Within PBE+D3(BJ), WMoS2Se2 (Pm) (+4.5% uniaxial strain along [100], other dimensions held) (remark: without LO-TO splitting) is found to have an ω$_{max}$(Γ) of 416 1/cm.
Within DFT (PBE), chromium diselenide (P$\bar{3}$m1) is found to have a DOS within ~0.2 eV of E$_{F}$ of 0.528 states/eV per atom, a ⟨v$_{F}$⟩ of 4.115 10⁵ m/s, an electron spin polarization in an energy window around E$_{F}$ of 65.57 % and a maximum spin magnetic moment on a single atom of 2.886 μ_B.
ordered MgSe$_{0.75}$S$_{0.25}$ (P$\bar{4}$3m) was studied in DFT (PBEsol) (remark: without LO-TO splitting), where its ω$_{max}$(Γ) equals 321 1/cm.
SiO2 (C2) (-2% uniaxial strain along [010]) was studied in MACE-MPA-0+D3(BJ) (machine-learned potential), where its E$_{strained}$ − E$_{unstrained}$ equals 1.423 meV/atom and its σ (uniaxial, tension positive) equals -1.295 GPa.
Within DFT (PBE), Na$_{4}$MnTe$_{2}$Cl$_{2}$ (I4/mmm) (remark: not the ground state) is found to have an E$_{form}$ of -1.0 eV per atom.
When unstrained AgAuF4 (I4/mcm) is measured, the volume is 15.12 Å³/atom (diffraction). Within vdW-DF-cx, silver tetrafluoroaurate (I4/mcm) ((001)-plane biaxial strain: +2%) is found to have a volume per atom of 15 Å^3/atom.
In experiments on SrPbO3 (Pnma), the formation enthalpy is -949.4 kJ/mol (powder, 298.15 K, isoperibol solution calorimetry in 6M HCl). strontium plumbate (Pm$\bar{3}$m) was studied in DFT (PBE), where its E$_{form}$ equals -1.6 eV per atom.
SnPb3S4 (Cmmm) was studied in CHGNet 0.3.0 (machine-learned potential) (remark: without LO-TO splitting), where its ω$_{max}$(Γ) equals 243 1/cm.